DFT results

Compound & Symmetry & System & Method & Remark & Result & expt. \\
\hline
BaSiS$_3$ & C2/m, monoclinic & on the lattice of BaSiSe3 & DFT-HSE06 & - & average nearest-neighbor distance 2.338 Å; d$_{avg}$ (S site to first-shell neighbours) 2.138 Å & - \\
C$_7$H$_{13}$Cl$_2$N & P2$_1$2$_1$2$_1$, orthorhombic & at 1 GPa & PET-OMAD-S+D3(BJ) (machine-learned potential) & without LO-TO splitting & highest Γ-point phonon frequency 3049 cm-1 & - \\
LaAgIn$_5$ & P4/mmm, tetragonal & - & SevenNet-0 (machine-learned potential) & - & C$_{44}$ 14.60 GPa; Poisson's ratio (Hill) 0.375; longitudinal sound velocity v$_l$ (polycrystalline) 2.885 km/s; polycrystalline transverse sound velocity 1.291 km/s; Debye temperature from elastic constants 145.7 K & - \\
AcAgTeO$_6$ & P312, trigonal & - & mBEEF & doubtful: the cells may be in different spin or electronic states, so their differences needn't come from the stated change & E$_f$ -1.67 eV atom⁻¹ & - \\
CrFeIr$_2$ & Pmmm, orthorhombic & +2% biaxial strain in the (001) plane & HISS & doubtful: the run may have ended in a false, metastable or unconverged electronic or spin state & magnetization M 1.10 μB per atom & - \\
CsBiTe$_2$ & R3m, rhombohedral & - & DFT-PBEsol & - & electron band mass 0.14 m0 & - \\
BaSeP$_2$O$_8$ & C2/m, monoclinic & - & DFT-PBEsol & - & mean atomic volume 13.8 Å^3/atom & - \\
sudovikovite (platinum diselenide) & - & - & r2SCAN+D3(BJ) & - & mean atomic volume 20.9 Å^3/atom & volume = 20.18 Å³/atom (diffraction) \\